{"formula": "InGa5Al2P8", "sg": "I-4", "xc": "GGA-PBEsol", "crystallographic density D_x [g/cc]": 3.827, "avg. NN distance r_NN [Å]": 2.369, "cell length a [Å]": 5.499, "c-axis length [Å]": 21.96, "average nearest-neighbor distance around In (CN = 4) [Å]": 2.506, "average nearest-neighbor distance around Ga (CN = 4) [Å]": 2.362}
{"formula": "LuScTa2O8", "sg": "Cm", "xc": "r²SCAN", "crystallographic density D_x [g/cc]": 6.862, "avg. NN distance r_NN [Å]": 1.952, "cell length a [Å]": 13.14, "b-axis length [Å]": 3.932, "c-axis length [Å]": 6.946, "angle between the a and c axes of the conventional cell [deg]": 106.9}
{"formula": "Ti3VMn4B4", "sg": "Amm2", "xc": "GGA-PBEsol", "crystallographic density D_x [g/cc]": 6.409, "avg. NN distance r_NN [Å]": 2.153, "cell length a [Å]": 4.364, "b-axis length [Å]": 7.595, "c-axis length [Å]": 7.153, "average nearest-neighbor distance around V (CN = 15) [Å]": 2.557}
{"formula": "ScInGa2Al4O12", "sg": "Pm", "xc": "GGA-PBEsol", "crystallographic density D_x [g/cc]": 4.744, "avg. NN distance r_NN [Å]": 1.866, "cell length a [Å]": 6.111, "b-axis length [Å]": 3.033, "c-axis length [Å]": 11.71, "angle between the a and c axes of the conventional cell [deg]": 104.9}
{"formula": "SiGe2N4", "sg": "I-42d", "xc": "GGA-PBE", "crystallographic density D_x [g/cc]": 4.957, "avg. NN distance r_NN [Å]": 1.785, "cell length a [Å]": 6.792, "c-axis length [Å]": 6.663, "average nearest-neighbor distance around Si (CN = 4) [Å]": 1.753, "average nearest-neighbor distance around Ge (CN = 4) [Å]": 1.866}
{"formula": "CeHfO4", "sg": "P4/mmm", "xc": "GGA-PBE", "crystallographic density D_x [g/cc]": 8.686, "avg. NN distance r_NN [Å]": 2.251, "average nearest-neighbor distance around Ce (CN = 8) [Å]": 2.331, "average nearest-neighbor distance around Hf (CN = 8) [Å]": 2.235}
{"formula": "Mo2WSn6", "sg": "C222", "xc": "LDA", "crystallographic density D_x [g/cc]": 10.72, "avg. NN distance r_NN [Å]": 2.859, "cell length a [Å]": 5.142, "b-axis length [Å]": 8.903, "c-axis length [Å]": 7.360, "average nearest-neighbor distance around Mo (CN = 10) [Å]": 2.925}
{"formula": "MgZnSnGeO6", "sg": "R3", "xc": "GGA-PBEsol", "crystallographic density D_x [g/cc]": 5.878, "avg. NN distance r_NN [Å]": 1.954, "cell length a [Å]": 5.153, "c-axis length [Å]": 13.89, "average nearest-neighbor distance around Ge (CN = 6) [Å]": 1.932, "average nearest-neighbor distance around Sn (CN = 6) [Å]": 2.073}
{"formula": "CsRbGa2S4", "sg": "C2", "xc": "r²SCAN", "crystallographic density D_x [g/cc]": 3.333, "avg. NN distance r_NN [Å]": 2.616, "average nearest-neighbor distance around Cs (CN = 8) [Å]": 3.664, "average nearest-neighbor distance around Rb (CN = 8) [Å]": 3.661}
{"formula": "LaY5Al2O12", "sg": "Cm", "xc": "r²SCAN", "crystallographic density D_x [g/cc]": 5.122, "avg. NN distance r_NN [Å]": 1.995, "cell length a [Å]": 11.24, "b-axis length [Å]": 8.844, "c-axis length [Å]": 5.407, "angle between the a and c axes of the conventional cell [deg]": 90.38}
{"formula": "Mn2VPO7", "sg": "Cm", "xc": "GGA-PBE", "crystallographic density D_x [g/cc]": 3.788, "avg. NN distance r_NN [Å]": 1.708, "cell length a [Å]": 6.495, "b-axis length [Å]": 8.653, "c-axis length [Å]": 4.867, "angle between the a and c axes of the conventional cell [deg]": 103.1}
{"formula": "Cs3KP2O6F2", "sg": "Pmn21", "xc": "r²SCAN", "crystallographic density D_x [g/cc]": 3.839, "avg. NN distance r_NN [Å]": 1.942, "cell length a [Å]": 6.217, "b-axis length [Å]": 8.126, "c-axis length [Å]": 10.85, "average nearest-neighbor distance around K (CN = 7) [Å]": 2.953}
{"formula": "Ti3ZrO8", "sg": "P-42m", "xc": "r²SCAN", "crystallographic density D_x [g/cc]": 4.925, "avg. NN distance r_NN [Å]": 1.908, "cell length a [Å]": 4.862, "c-axis length [Å]": 5.174, "average nearest-neighbor distance around Ti (CN = 4) [Å]": 1.903}
{"formula": "YSc7In4N12", "sg": "I4mm", "xc": "r²SCAN", "crystallographic density D_x [g/cc]": 5.887, "avg. NN distance r_NN [Å]": 2.251, "cell length a [Å]": 4.587, "c-axis length [Å]": 27.65, "average nearest-neighbor distance around Sc (CN = 6) [Å]": 2.284, "average nearest-neighbor distance around Y (CN = 6) [Å]": 2.333}
{"formula": "SnGe3F8", "sg": "C2", "xc": "GGA-PBEsol", "crystallographic density D_x [g/cc]": 4.186, "avg. NN distance r_NN [Å]": 1.936, "cell length a [Å]": 7.058, "b-axis length [Å]": 6.950, "c-axis length [Å]": 7.909, "angle between the a and c axes of the conventional cell [deg]": 92.48}
{"formula": "In2AlGaP2As2", "sg": "Fmm2", "xc": "r²SCAN", "crystallographic density D_x [g/cc]": 4.624, "avg. NN distance r_NN [Å]": 2.455, "cell length a [Å]": 8.131, "b-axis length [Å]": 8.183, "c-axis length [Å]": 11.62, "average nearest-neighbor distance around Ga (CN = 4) [Å]": 2.436}
{"formula": "K3ZnHg2Sb3", "sg": "R32", "xc": "GGA-PBE", "crystallographic density D_x [g/cc]": 4.913, "avg. NN distance r_NN [Å]": 3.072, "cell length a [Å]": 8.272, "c-axis length [Å]": 16.24, "average nearest-neighbor distance around Hg (CN = 3) [Å]": 2.820, "average nearest-neighbor distance around Zn (CN = 3) [Å]": 2.636}
{"formula": "CdHgSb2S4Cl2", "sg": "Pmn21", "xc": "GGA-PBE", "crystallographic density D_x [g/cc]": 5.042, "avg. NN distance r_NN [Å]": 2.541, "cell length a [Å]": 4.010, "b-axis length [Å]": 9.266, "c-axis length [Å]": 13.39, "average nearest-neighbor distance around Cd (CN = 6) [Å]": 2.736}
{"formula": "Al3GaAs2Sb2", "sg": "Pmm2", "xc": "GGA-PBEsol", "crystallographic density D_x [g/cc]": 4.359, "avg. NN distance r_NN [Å]": 2.527, "cell length a [Å]": 4.187, "b-axis length [Å]": 8.375, "c-axis length [Å]": 5.910, "average nearest-neighbor distance around Al (CN = 4) [Å]": 2.565}
{"formula": "Cd4Zn3HgSe8", "sg": "Cm", "xc": "GGA-PBE", "crystallographic density D_x [g/cc]": 5.608, "avg. NN distance r_NN [Å]": 2.557, "cell length a [Å]": 12.04, "b-axis length [Å]": 8.510, "c-axis length [Å]": 8.544, "angle between the a and c axes of the conventional cell [deg]": 90.01}
{"formula": "HfZr3Se2S6", "sg": "C2", "xc": "r²SCAN", "crystallographic density D_x [g/cc]": 4.515, "avg. NN distance r_NN [Å]": 2.529, "cell length a [Å]": 7.262, "b-axis length [Å]": 11.20, "c-axis length [Å]": 7.262, "angle between the a and c axes of the conventional cell [deg]": 91.74}
{"formula": "orthorhombic ZnSiN2", "sg": "Pna21", "xc": "GGA-PBEsol", "crystallographic density D_x [g/cc]": 4.918, "avg. NN distance r_NN [Å]": 1.814, "cell length a [Å]": 5.237, "b-axis length [Å]": 6.235, "c-axis length [Å]": 5.025, "average nearest-neighbor distance around Zn (CN = 4) [Å]": 2.034, "experiment": "a = 5.246, b = 6.28, c = 5.022 Å (powder XRD, on the paper's own axes)"}
{"formula": "GeO2", "sg": "P6422", "xc": "GGA-PBEsol", "crystallographic density D_x [g/cc]": 3.526, "avg. NN distance r_NN [Å]": 1.736, "cell length a [Å]": 5.381, "c-axis length [Å]": 5.897, "average nearest-neighbor distance around Ge (CN = 4) [Å]": 1.736, "experiment": "GeO2 (phase not stated): density 4.228 g/cm³ (298 K)"}
{"formula": "thortveitite-type In2Ge2O7", "sg": "C2/m", "xc": "LDA", "crystallographic density D_x [g/cc]": 5.795, "avg. NN distance r_NN [Å]": 1.811, "cell length a [Å]": 6.589, "b-axis length [Å]": 8.783, "c-axis length [Å]": 4.926, "angle between the a and c axes of the conventional cell [deg]": 101.8, "experiment": "a = 6.647, b = 8.773, c = 4.918 Å (300 K, X-ray diffraction, on the paper's own axes)"}
{"formula": "SiC3", "sg": "P-4m2", "xc": "GGA-PBEsol", "crystallographic density D_x [g/cc]": 3.361, "avg. NN distance r_NN [Å]": 1.684, "average nearest-neighbor distance around C (CN = 4) [Å]": 1.700, "average nearest-neighbor distance around Si (CN = 4) [Å]": 1.827}
{"formula": "GeSn2N4", "sg": "I-42d", "xc": "GGA-PBEsol", "crystallographic density D_x [g/cc]": 6.808, "avg. NN distance r_NN [Å]": 1.924, "cell length a [Å]": 7.266, "average nearest-neighbor distance around Sn (CN = 4) [Å]": 2.108}
{"formula": "Hf2NbCN2", "sg": "I4mm", "xc": "GGA-PBEsol", "crystallographic density D_x [g/cc]": 11.97, "avg. NN distance r_NN [Å]": 2.217, "average nearest-neighbor distance around Nb (CN = 6) [Å]": 2.246}
{"formula": "spinel ZnIn2O4", "sg": "Fd-3m", "xc": "r²SCAN", "crystallographic density D_x [g/cc]": 6.708, "avg. NN distance r_NN [Å]": 2.069, "cell length a [Å]": 8.925, "average nearest-neighbor distance around Zn (CN = 4) [Å]": 2.025}
{"formula": "AlIn3Sb2Bi2", "sg": "Fmm2", "xc": "PBE+D3(BJ)", "crystallographic density D_x [g/cc]": 7.769, "avg. NN distance r_NN [Å]": 2.926, "cell length a [Å]": 9.540, "b-axis length [Å]": 9.572, "c-axis length [Å]": 9.671, "average nearest-neighbor distance around In (CN = 12) [Å]": 3.416}
{"formula": "VMo3Te4S4", "sg": "Pm", "xc": "r²SCAN+D3(BJ)", "crystallographic density D_x [g/cc]": 6.337, "avg. NN distance r_NN [Å]": 2.499, "cell length a [Å]": 5.993, "b-axis length [Å]": 3.264, "c-axis length [Å]": 13.12, "angle between the a and c axes of the conventional cell [deg]": 93.75}
{"formula": "W2ReS6", "sg": "Cm", "xc": "PBE+D3(BJ)", "crystallographic density D_x [g/cc]": 8.035, "avg. NN distance r_NN [Å]": 2.401, "cell length a [Å]": 16.24, "b-axis length [Å]": 3.143, "c-axis length [Å]": 6.302, "angle between the a and c axes of the conventional cell [deg]": 106.5}
{"formula": "H2Zn4AsPO10", "sg": "P1", "xc": "r²SCAN", "crystallographic density D_x [g/cc]": 4.364, "avg. NN distance r_NN [Å]": 1.554, "cell length a [Å]": 5.579, "b-axis length [Å]": 5.760, "c-axis length [Å]": 6.618, "average nearest-neighbor distance around P (CN = 4) [Å]": 1.544}